First-principles data

Q: What does r2SCAN+D4 give for Ge2SbTe2 in Cm, No. 8?
A: The calculated band gap is 0.23 eV.

Q: What does r2SCAN+rVV10 give for ZrBiRbS4 in Pmc21, No. 26?
A: The density is 4.79 g/cm³, the energy above competing phases is -16 meV/atom and the cohesive energy is 4.42 eV/atom.

Q: What does GGA-PBE give for ScCoGa in Pnma?
A: The formation energy is -0.51 eV per atom.

Task: estimate the r²SCAN result for TbAu2In in Fm-3m.
Answer: volume 21.0 Å³ per atom
In experiments on it, the volume is 20.65 Å³/atom (diffraction).

Task: estimate the r2SCAN+U fit to orders, Monte Carlo result for perovskite potassium cobalt fluoride in Pm-3m, No. 221 (transition: Néel).
Answer: Néel temperature by the fit to orders 137 K
Experimentally, KCoF3 (Pm-3m) has a Néel temperature of 109 K.

Q: What does HSE give for V2Ca5N6 in C2/m, No. 12?
A: The calculated least direct gap is 1.27 eV.

Q: What does HSE give for half-Heusler TiNiSn in F-43m?
A: The net magnetic moment is 0.00 μB per atom.

Task: estimate the GGA-PBE result for potassium vanadium trifluoride in P-1, No. 2.
Answer: net magnetic moment 0.00 μB per atom

Task: estimate the r²SCAN result for MoTc2Ga2Ge4 in I4/mmm (no spin).
Answer: density 9.13 g/cm³, cohesive energy 4.57 eV/atom and states at Fermi level 0.061 per eV per atom

Task: estimate the r2SCAN+D4 result for Bi2OS2 in P4/nmm.
Answer: density 7.60 g/cm³ and energy above competing phases -7 meV/atom

Q: What does HSE give for HgSO4 in Pmn21?
A: The formation energy is -1.07 eV per atom.
Experimentally, it has a formation enthalpy of -1.2164 eV/atom (298 K).

Q: What does r²SCAN give for Ga2PtMn5O12 in Immm, No. 71?
A: The density is 6.73 g/cm³, the cohesive energy is 4.82 eV/atom and the states at Fermi level is 0.13 per eV per atom.

Q: What does r2SCAN+rVV10 give for Au2PdO4 in Immm, No. 71?
A: The net magnetic moment is 0.00 μB per atom.

Task: estimate the r2SCAN+U result for AcBi2NiReO9 in P21.
Answer: Debye mean of the sound speeds 2.55 km/s, highest sound speed in any direction 4.33 km/s, lowest sound speed in any direction 2.02 km/s, acoustic impedance of a polycrystal 34.5 MRayl and least lattice thermal conductivity at 300 K by Cahill's model 0.77 W/(m K)

Task: estimate the an optimally tuned hybrid with spin-orbit coupling result for CuBeInS3 in Cc.
Answer: calculated band gap 2.47 eV

Task: estimate the r²SCAN result for Sn3Pt3Rh2Mg8 in Pm-3m, No. 221.
Answer: volume 17.5 Å³ per atom

Task: estimate the optB86b-vdW result for rhombohedral yttrium oxychloride.
Answer: calculated band gap of a free layer 4.38 eV

Task: estimate the r²SCAN result for HgPbF3 in I4/mmm, No. 139.
Answer: net magnetic moment 0.00 μB per atom

Q: What does GGA-PBE give for NdCuZnP2 in P3m1?
A: The formation energy is -0.77 eV per atom.

Task: estimate the r²SCAN result for WNbCr2O8 in Cmmm, No. 65.
Answer: calculated band gap 0.00 eV

Q: What does GGA-PBE give for lithium hexafluoroantimonate in P312, No. 149?
A: The volume is 13.4 Å³ per atom.

Task: estimate the r2SCAN+U result for OsFeBa2O6 in C2/m, No. 12.
Answer: formation energy -2.17 eV per atom

Task: estimate the HSE result for NiCs2P2 in Cmcm, No. 63.
Answer: calculated least direct gap 1.98 eV

Q: What does r2SCAN+U give for MnB2O4 in I-4, No. 82?
A: The formation energy is -2.49 eV per atom.